Calculated properties

Compound	Symmetry	System	measured	Method	Calculated bandgap energy [eV]
GaIn3As4	No. 10	external pressure of 3 GPa	In0.75Ga0.25As (alloy, F-43m) at ambient pressure: band gap 0.57 eV (12 K, band-to-band photoluminescence peak)	r²SCAN-L	0.00